Calculated properties

We ran AM05 on Ge and found that its V/N is 23.2 Å³/atom. Measurements on it find a volume of 22.63 Å³/atom (298 K, diffraction).

When carbon replacing nitrogen (site 3 of 4) in YScGa₄N₆ (Cm) (16.7% C substitution) is calculated with PW91 (remark: doubtful), the total spin moment per cell is 0.281 Bohr magnetons and the maximum site-projected spin moment is 0.063 Bohr magnetons.

When the (112̄0) Zr₂CS MAX phase surface (slab thickness = 6.8 Å) is calculated with revPBE, the D(E) averaged from about 0.2 eV below to about 0.2 eV above EF is 0.519 states/eV per atom.

When aluminum replacing mercury (site 2 of 3) in Cd₃Hg₃S₅Se (P3m1) (1-in-9 replacement) is calculated with SevenNet-0 (machine-learned potential), the substitution energy E_sub is -2.30 eV.

We ran LDA on KNaTaNbO₆ (Pmmm) and found that its E_form is -3.03 eV/atom.

We ran SevenNet-0 (machine-learned potential) on Ga₂AlAsSb₂ (I4̄m2) and found that its V/N is 22.5 Å³/atom.

When Sc₂In₂AlN₅ (Imm2) is calculated with PBE, the electron effective mass m* is 0.47 m_e.

We ran PBE+D4 on the (112̄0) Ga₂NP surface (R3m) (slab thickness = 7.0 Å) and found that its E_vac − E_VBM is 5.29 eV.

We ran PBEsol on a neutral carbon-site vacancy (next to 1 Ge and 3 Si) in GeSiC₂ (P3m1) (-1% biaxial (0001) strain, 32-atom supercell, elemental reference states) and found that its ΔEf is 3.54 eV.

We ran optB88-vdW on the (1 0 0) orthorhombic PtSi surface (Pnma) (slab thickness = 11.1 Å) and found that its calculated electronic band gap is 0.00 eV. In the lab, bulk PtSi (B31, Pnma) shows a band gap of 0 eV (a metal, no gap).

We ran r2SCAN on Sb substituting for Sn in SnMgO2 (P21/m) (1 in 8) (remark: doubtful: the moment doesn't fit the electron count, so bands are partly filled on this k-mesh) and found that its total spin moment per cell is 0.556 Bohr magnetons and its maximum site-projected spin moment is 0.028 Bohr magnetons.

We ran PBEsol on YScTaNbO₈ (P2) and found that its electron effective mass m* is 2.13 m_e.

When the (0 1 0) SrCl₂ surface (Pnnm) (slab thickness = 10.0 Å) is calculated with HSE06@PBE, the calculated electronic band gap is 6.42 eV. Measurements on bulk SrCl2 (Fm-3m) find a band gap of 7.5 eV.

We ran PBE+D3(BJ) on K₄P₃ (Cmcm) and found that its D(E) averaged from about 0.4 eV below to about 0.4 eV above EF is 0.264 states/eV per atom.

We ran PBE+D3(BJ) on Si substituting for Sb in Sb2Se2Te (R-3m) (1 in 14) and found that its total spin moment per cell is 0.908 Bohr magnetons and its maximum site-projected spin moment is 0.106 Bohr magnetons.

We ran SevenNet-l3i5+D3(BJ) (machine-learned potential) on 1T-SnSe₂ (P3̄m1) and found that its V/N is 26.2 Å³/atom. Measurements on SnSe2 (P-3m1) find a volume of 25.64 Å³/atom (diffraction).

We ran PBE on a (110)-oriented slab of SrTe (t ≈ 9 Å, outermost Sr atoms replaced with Pb) and found that its E_vac − E_VBM is 5.01 eV.

We ran PBEsol on NaLiLa₂Ti₄O₁₂ (I4/mmm) and found that its highest zone-center phonon frequency of the computed cell is 849.2 cm^-1.

When the (1 0 0) Cd₂Al₅ surface (I4/mmm) (slab thickness = 5.9 Å) is calculated with PET-OMat-S (machine-learned potential), the surface energy per unit area is 0.57 J/m2.

When a 2D slab of WSeTe (P6₃mc) (layer count 1) is calculated with LDA (remark: doubtful), the E_vac − E_VBM is 4.72 eV.

When the (11-20) surface of 2H-ScCuO2 (P63/mmc) (6.5 Å film) is calculated with HSE06, the calculated electronic band gap is 3.47 eV. In experiments on bulk ScCuO2 (phase not stated), the optical gap is 3.3 eV.

We ran PBE on zircon-type ErVO₄ and found that its maximum site-projected spin moment is 2.872 Bohr magnetons.

We ran PBEsol on K4AgAuBiSb (Cm) (remark: doubtful: it includes the strain energy of another functional's geometry) and found that its mixing enthalpy with respect to C2/m K₄AgAuSb₂ and C2/m K₄AgAuBi₂ is 0.790 meV atom⁻¹.

When the (0 0 1) ZrTiO₄ surface (C2/m) (slab thickness = 6.5 Å) is calculated with PBEsol, the mean nearest-neighbour distance is 1.883 Å, the separation of the film's two opposite outermost atomic planes is 6.358 Å and the smallest interatomic separation is 1.615 Å.

We ran MACE-MPA-0 (machine-learned potential) on a 2D slab of LaOBiSe₂ and found that its E_form is -1.78 eV/atom.

We ran HSE06@PBE on the (112̄0) MgZnSSe surface (P3m1) (slab thickness = 6.1 Å) and found that its calculated smallest valence-to-conduction band gap at the same k-point is 3.644 eV.

We ran LDA on rutile-type SiO₂ and found that its V/N is 7.7 Å³/atom. Experimentally, it has a volume of 7.76 Å³/atom (diffraction).

When NbWSe₄ (Cm) is calculated with PBE+D3(BJ), the E_form is -0.70 eV/atom.

When Ga₃Al₅Sb₂As₆ (Cm) is calculated with TPSS, the electron effective mass m* is 0.09 m_e.

We ran r2SCAN on the (1 1 0) CuP₂ surface (P2₁/c) (slab thickness = 3.5 Å) and found that its E_vac − E_VBM is 4.97 eV.

When the (112̄0) ScCuS₂ surface (P3m1) (slab thickness = 7.4 Å) is calculated with PBE (remark: doubtful: it includes the strain energy of another functional's geometry), the surface energy per unit area is 0.54 J/m2.

We ran PBEsol on a neutral lead-site vacancy (site 1 of 3) in Pb₃GeSi₃C₅ (P3m1) (36 atoms per supercell) (remark: doubtful: the moment doesn't fit the electron count, so bands are partly filled on this k-mesh) and found that its calculated ε(lowest unoccupied) − ε(highest occupied) is 0.000 eV.